Calculated properties

r2SCAN+U run on PbTe2O7 (P212121) finished: bulk modulus = 68 GPa
r2SCAN+rVV10 run on CsHgSe3Tb (Cmcm) finished: bulk modulus = 28 GPa
r2SCAN run on CuHfPt7 (P312) finished: bulk modulus = 243 GPa
r2SCAN run on BaF5Tl (R-3) finished: bulk modulus = 66 GPa
r2SCAN run on Al7O9 (C2/m) finished: bulk modulus = 129 GPa
r2SCAN+rVV10 run on Cs3TaS4 (Pnma) finished: bulk modulus = 19 GPa
r2SCAN run on Nd4O5Se (P-3m1) finished: bulk modulus = 122 GPa
r2SCAN+rVV10 run on CrRbTe2 (R-3m) finished: bulk modulus = 38 GPa
r2SCAN run on Al3Si7C8N2 (P-4m2) finished: bulk modulus = 215 GPa
r2SCAN run on Cd3S4Zn (P-43m) finished: bulk modulus = 64 GPa
r2SCAN run on Ba3Bi4K5O24Zr4 (P-43m) finished: bulk modulus = 144 GPa
r2SCAN run on Ca6O9Sc2 (P-3m1) finished: bulk modulus = 134 GPa
r2SCAN run on Ca4HfO6 (R-3c) finished: bulk modulus = 99 GPa
r2SCAN run on AlC3W4 (P6_3/mmc) finished: bulk modulus = 306 GPa
r2SCAN run on Cu2O7W2 (P-1) finished: bulk modulus = 55 GPa
r2SCAN run on BCuHf2Te2 (P3m1) finished: bulk modulus = 100 GPa
r2SCAN run on O5TiTl2 (Pnma) finished: bulk modulus = 157 GPa
r2SCAN run on OsGaAl (Fdd2) finished: bulk modulus = 206 GPa
r2SCAN run on Co4Cu3Hf4Sb4Sc3Sn3 (Imm2) finished: bulk modulus = 123 GPa
r2SCAN run on HfRu2Si2 (I4/mmm) finished: bulk modulus = 210 GPa
r2SCAN+rVV10 run on BiO5Tc (P-1) finished: bulk modulus = 18 GPa
r2SCAN run on Al3CuTaW (P6_3mc) finished: bulk modulus = 189 GPa
r2SCAN+rVV10 run on InN (Pm-3n) finished: bulk modulus = 114 GPa [expt.: InN (wurtzite, P63mc): bulk modulus = 140 GPa (300 K, adiabatic, derived from measured elastic constants)]
r2SCAN+rVV10 run on KMg4Te4I (P213) finished: bulk modulus = 27 GPa
r2SCAN run on MoO6W (P-1) finished: bulk modulus = 41 GPa
r2SCAN+U run on Ba6Cm2Mo3O18 (P-1) finished: bulk modulus = 105 GPa
r2SCAN run on kyanite (Al2SiO5) (P-1) finished: bulk modulus = 191 GPa [expt.: bulk modulus = 193 GPa (single crystal, single-crystal X-ray diffraction to 4.56 GPa)]
r2SCAN+rVV10 run on In7N8Tl (P3m1) finished: bulk modulus = 139 GPa
r2SCAN+U+rVV10 run on Ca6MnNaO32W8 (P1) finished: bulk modulus = 82 GPa
r2SCAN+rVV10 run on In4Se5Sr3 (P-3m1) finished: bulk modulus = 39 GPa
r2SCAN run on In5O18Sc3Sn2Zn2 (P3) finished: bulk modulus = 184 GPa
r2SCAN run on Ge4MoTi (P6_222) finished: bulk modulus = 150 GPa